DFT results

Heusler AlCo$_2$Nb by PBEsol -> heat of formation -0.44 eV per atom
orthorhombic CsS in Immm by HSE06 -> atomic volume 43.4 Å^3/atom [measured: volume = 43.97 Å³/atom (diffraction)]